Calculated properties

ordered Mg0.5Zn0.5SiO3 (C2/c) by r2SCAN (remark: without LO-TO splitting) → highest optical phonon frequency at Γ 1068 1/cm
Mn2Sn3O8 (C2/m) by r2SCAN+U (remark: without LO-TO splitting) → highest optical phonon frequency at Γ 656 1/cm
La2MgSnO6 (R-3) by r2SCAN (remark: has imaginary modes; without LO-TO splitting) → highest optical phonon frequency at Γ 683 1/cm; vs experiment: La2MgSnO6 (P21/c): highest zone-centre phonon 668.6 cm⁻¹ (powder, Raman)
Na2Mg2P3O9N (P213) by r2SCAN (remark: without LO-TO splitting) → highest optical phonon frequency at Γ 1207 1/cm